DFT results

Calculations on the (110) face of ScCo in Pm-3m (film thickness 10.9 Å) with PET-OMat-S+D3(BJ) (machine-learned potential) yield a surface energy σ of 2.2 J/m².
Calculations on Sc2Pd2Pb in P4/mbm with GGA-PBEsol yield a D(E) averaged from about 0.4 eV below to about 0.4 eV above E_F of 0.519 states/eV per atom.
With TM, we obtain for LiSr4B3N6 in Im-3m a theoretical max. energy gap near E_F of 2.050 eV and a theoretical electronic gap between occupied and empty levels of 2.050 eV.
Calculations on the Sn_Hf defect in zircon-type HfSiO4 (1 out of 6) with r2SCAN meta-GGA yield an energy of substitution of 7.1 eV.
Calculations on MoFe2B4 in Immm with GGA-PBEsol yield a lattice parameter along the a axis of 2.963 Å, a unit-cell parameter b of 3.069 Å, a c-axis lattice parameter of 12.52 Å, a density of 7.316 g/cm³, a mean distance to the closest neighbouring atom of 1.934 Å and a shortest interatomic distance of 1.780 Å. As measured, it has a = 2.984, b = 3.128, c = 12.7 Å (diffraction, on the paper's own axes).
Calculations on the (100) face of CuSn2 in Pnma (film thickness 10.7 Å) with GGA-PBEsol yield a surface energy σ of 0.7 J/m².
Calculations on Pd2CoNiSb8 in P-1 with r2SCAN meta-GGA yield a D(E) averaged from about 0.4 eV below to about 0.4 eV above E_F of 0.421 states/eV per atom and an enthalpy of mixing ΔH_mix from the P21/c end members PdNiSb4 and PdCoSb4 of -1.442 meV per atom.
With r2SCAN+rVV10+SOC, we obtain for NaRaIrH6 in F-43m a formation energy from the elements of -0.6 eV atom⁻¹.
Calculations on Ca2WO5 in C2 with BLYP (remark: doubtful: it includes the strain energy of another functional's geometry) yield a formation energy from the elements of -2.9 eV atom⁻¹.
With GGA-PBEsol, we obtain for the Mg_Ga defect in Nb2GaC MAX phase (1 out of 8) a D(E) averaged from about 0.4 eV below to about 0.4 eV above E_F of 0.395 states/eV per atom.
With GGA-PBEsol, we obtain for B substituting for N in AgNCO in R-3 (1 in 12) (remark: doubtful: the cell isn't fully relaxed) a theoretical max. energy gap near E_F of 1.445 eV and a theoretical electronic gap between occupied and empty levels of 0.484 eV.
Calculations on the (110) face of PdTl2Cl6 in Fm-3m (film thickness 13.7 Å) with MGGAC yield an ionization potential of 7.7 eV.
Calculations on the (110) face of ScPtAgIn in F-43m (film thickness 9.3 Å) with HSE06 hybrid DFT yield a work function Φ of 4.1 eV.
Calculations on Y4Bi3 in I-43d with HSE06 hybrid DFT yield a D(E) averaged from about 0.4 eV below to about 0.4 eV above E_F of 0.860 states/eV per atom.
With GGA-PBEsol, we obtain for the Ge_C defect (next to 6 Sc) in YScCSe in P-3m1 (1 out of 8) a D(E) averaged from about 0.4 eV below to about 0.4 eV above E_F of 0.176 states/eV per atom.
Calculations on Hg2Zn4S3Se3 in P1 with r2SCAN+D3(BJ) yield a theoretical max. energy gap near E_F of 0.871 eV and a theoretical electronic gap between occupied and empty levels of 0.871 eV.